With PBE, we obtain for the tetragonal Al4GaP5(100) surface [I-4m2] (thickness t = 5.8 Å) an EA of 5.10 eV. Calculations on a freestanding sheet of orthorhombic OSn [Pmn21] (layer count 2) with r²SCAN+rVV10 yield an EA of 3.10 eV. In experiments on OSn (P4/nmm), the electron affinity is 3.8 eV (printed film about 4 nm thick, UPS). With r²SCAN, we obtain for the alpha-quartz O2Si(0001) surface [P3221] (thickness t = 5.5 Å) an EA of 4.59 eV. In the lab, O2Si (amorphous) shows an electron affinity of 0.9 eV (298 K). Calculations on the tetragonal GaInN4Sc2(110) surface [P4/mmm] (thickness t = 4.5 Å) with PBEsol yield an EA of 3.80 eV. With rSCAN, we obtain for a freestanding sheet of BiBr2O2Sb an EA of 4.96 eV. Calculations on the cubic C(110) surface [Fd-3m] (H-capped slab of thickness 3.8 Å) with HSE06 yield an EA of 0.98 eV. With PBE, we obtain for the (110) surface of ZnTe [F-43m] (10.9 Å film) an EA of 3.56 eV. Experiment gives ZnTe (zincblende, F-43m) an electron affinity of 3.53 eV (300 K). Calculations on the rhombohedral SeTe4Zn5(11-20) surface [R3m] (thickness t = 8.5 Å) with HSE06 yield an EA of 3.15 eV. Calculations on the (11-20) surface of SnGe4C [P3m1] (3.9 Å film) with PBE yield an EA of 4.22 eV. With rSCAN, we obtain for the (11-20) surface of wurtzite GaP [P63mc] (5.7 Å film) an EA of 4.64 eV. In the lab, GaP (F-43m) shows an electron affinity of 4 eV (300 K). With LDA, we obtain for the wurtzite SeZn(10-10) surface [P63mc] (thickness t = 3.5 Å) an EA of 3.80 eV. Experimentally, SeZn (F-43m) has an electron affinity of 4.09 eV (approximate value). With PBEsol, we obtain for the (100) surface of theta-Al2O3 [C2/m] (17.4 Å film) an EA of 2.74 eV. When Al2O3 (phase not stated) is measured, the electron affinity is 1 eV. Calculations on the (110) surface of zinc-blende InSb [F-43m] (13.8 Å film) with r²SCAN yield an EA of 3.87 eV. Experiment gives the (110) surface of InSb (F-43m) an electron affinity of 4.59 eV (single crystal, (110) face, photoelectric threshold minus gap). With HSE06@PBE, we obtain for a sheet of Bi3SbS2TeSe3 [Cm] (1 layer) (remark: doubtful) an EA of 4.93 eV. Calculations on the (010) surface of orthorhombic MgSiN2 [Pna21] (6.5 Å film) with LDA yield an EA of 3.17 eV. With PBE, we obtain for a (110) slab of hawleyite (CdS) (thickness t = 16.8 Å) an EA of 4.63 eV. Experimentally, CdS (P63mc) has an electron affinity of 4.8 eV (single crystal, photoemission).